{"compound": "ScGa2N3", "space_group": "#71", "method": "LDA", "remark": "doubtful: it includes the strain energy of another functional's geometry", "heat of formation [eV atom⁻¹]": -1.0}
{"compound": "Zr2GaN", "space_group": "#166", "method": "r2SCAN+D3(BJ)-ATM", "mean atomic volume [A^3/atom]": 16}
{"compound": "MgGeSb2", "space_group": "#122", "method": "SevenNet-l3i5 (machine-learned potential)", "heat of formation [eV atom⁻¹]": -0.1}
{"compound": "RuPtGeSi", "space_group": "#26", "method": "GGA-PBEsol", "bulk modulus [GPa]": 198}
{"compound": "Ge3SnO6", "space_group": "#148", "method": "GGA-PBEsol", "me* [m0]": 0.85}
{"compound": "C54 TiGe2", "space_group": "Fddd", "system": "+1% biaxial strain in the (001) plane", "expt.": "unstrained TiGe2 (Fddd): volume = 15.97 Å³/atom (diffraction)", "method": "GGA-PBEsol", "mean atomic volume [A^3/atom]": 16}
{"compound": "InGa4BP6", "space_group": "#156", "method": "LDA", "mean atomic volume [A^3/atom]": 19}
{"compound": "ZnSb2Te", "space_group": "#160", "method": "rVV10", "heat of formation [eV atom⁻¹]": -0.1}
{"compound": "BaSrICl3", "space_group": "#160", "method": "GGA-PBEsol", "Debye temperature ΘD from the average sound velocity [K]": 169.1}
{"compound": "BaAuAl6", "space_group": "P4/mmm", "method": "r²SCAN", "phonon-induced electrical resistivity parallel to the basal plane at 300 K [micro-ohm cm]": 13.71, "phonon contribution to the c-axis resistivity at 300 K [micro-ohm cm]": 27.08, "electron-phonon coupling constant λ": 0.265, "mean free path le of conduction electrons at 300 K [nm]": 14.99}
{"compound": "Ba2AgO4", "space_group": "I4/mmm", "method": "WC", "mean atomic volume [A^3/atom]": 16}
{"compound": "Ti2ZrC", "space_group": "P63/mmc", "method": "OFR2", "electronic density of states near the Fermi level (within about 0.2 eV) [states/eV per atom]": 0.674}
{"compound": "TaRu5", "space_group": "#38", "method": "r²SCAN", "mean atomic volume [A^3/atom]": 14}
{"compound": "Ba2AuP", "space_group": "#225", "method": "SCAN", "directional harmonic mean hole mass ⟨1/mh*⟩⁻¹ [m0]": 0.262}
{"compound": "Cu2STe", "space_group": "#160", "method": "GGA-PBEsol", "mean atomic volume [A^3/atom]": 20}
{"compound": "CsCoS2", "space_group": "#71", "method": "MACE-MPA-0 (machine-learned potential)", "remark": "doubtful: it relaxed to a cell whose proportions differ from the given one's by over 8%", "mean atomic volume [A^3/atom]": 28}
{"compound": "LiCuGa2Se2S2", "space_group": "#5", "system": "+2.4% biaxial strain in the (010) plane", "method": "r²SCAN", "strain energy [meV/atom]": 5.024, "average in-plane stress (σxx + σyy)/2 (tensile > 0) [GPa]": 1.567}
{"compound": "Ta5Pt2", "space_group": "#139", "method": "r²SCAN", "density [g cm⁻³]": 17.76, "avg. NN distance rNN [angstrom]": 2.759, "length of lattice vector a [angstrom]": 3.353, "lattice parameter c [angstrom]": 21.54, "⟨d⟩ from the Pt site to its 14 NNs [angstrom]": 2.976}
{"compound": "In4NPAs2", "space_group": "#115", "method": "GFN1-xTB (tight binding)", "elastic stiffness coefficient c11 [GPa]": 92.96, "elastic stiffness coefficient c12 [GPa]": 43.38, "elastic stiffness coefficient c13 [GPa]": 49.26, "elastic stiffness coefficient c33 [GPa]": 73.15, "elastic stiffness coefficient c44 [GPa]": -8.49}
{"compound": "Y3PtZn2", "space_group": "#123", "method": "MACE-MPA-0 (machine-learned potential)", "bulk modulus [GPa]": 68}
{"compound": "Ca3SnSe4", "space_group": "#123", "system": "-0.8% biaxial strain in the (001) plane", "method": "HSE06", "mean atomic volume [A^3/atom]": 26}
{"compound": "Pt2CoAl3", "space_group": "#123", "system": "-0.75% uniaxial strain along [110]", "method": "HISS", "computed energy band gap [eV]": 0.0}
{"compound": "CdHg3ZnS5", "space_group": "#160", "system": "at 2 GPa", "method": "r²SCAN", "computed energy band gap [eV]": 0.4}
{"compound": "Mn2FeSi", "space_group": "#216", "method": "rMGGAC", "remark": "not the ground state; doubtful", "electronic density of states near the Fermi level (within about 0.2 eV) [states/eV per atom]": 0.283, "mean carrier speed at the Fermi energy [10⁵ m/s]": 2.949, "spin polarization near the Fermi level [%]": 19.75, "largest atomic spin magnetic moment [μB]": 3.524}
{"compound": "Au2Ga2Te3Se", "space_group": "#5", "method": "GGA-PBEsol", "remark": "without LO-TO splitting", "highest optical phonon frequency at Γ [cm^-1]": 213}
{"compound": "SrRu2O6", "space_group": "#162", "system": "-0.8% biaxial strain in the (10-10) plane", "expt.": "unstrained SrRu2O6 (layered hexagonal, Ru honeycomb, P-31m): highest zone-centre phonon = 632.5 cm⁻¹ (powder, 300 K, polarized Raman)", "method": "GAM", "remark": "without LO-TO splitting", "highest optical phonon frequency at Γ [cm^-1]": 620}
{"compound": "Rb3P", "space_group": "#194", "method": "BLYP", "computed energy band gap [eV]": 0.0}
{"compound": "Pb3ZnSe2Te2", "space_group": "R3m", "method": "rSCAN", "computed direct band gap [eV]": 1.158}
{"compound": "Y2NO", "space_group": "#166", "method": "r²SCAN", "phonon-induced electrical resistivity parallel to the basal plane at 300 K [micro-ohm cm]": 14.03, "phonon contribution to the c-axis resistivity at 300 K [micro-ohm cm]": 16.12, "electron-phonon coupling constant λ": 0.421, "mean free path le of conduction electrons at 300 K [nm]": 9.019}
{"compound": "BaMnGa2Ge", "space_group": "P4/mmm", "system": "-1.2% biaxial strain in the (100) plane", "method": "MACE-MPA-0 (machine-learned potential)", "strain energy [meV/atom]": 3.072, "average in-plane stress (σxx + σyy)/2 (tensile > 0) [GPa]": -1.887}
{"compound": "BiSbSSe2", "space_group": "Cm", "method": "LDA", "me* [m0]": 0.18}
{"compound": "LiVTe2", "space_group": "#194", "system": "+2% biaxial strain in the (0001) plane, other dimensions held", "method": "HSE06", "avg. NN distance rNN [angstrom]": 2.767, "shortest Te–neighbor distance in the first coordination shell [angstrom]": 2.711, "maximum first-shell Te–neighbour separation r_max [angstrom]": 2.935}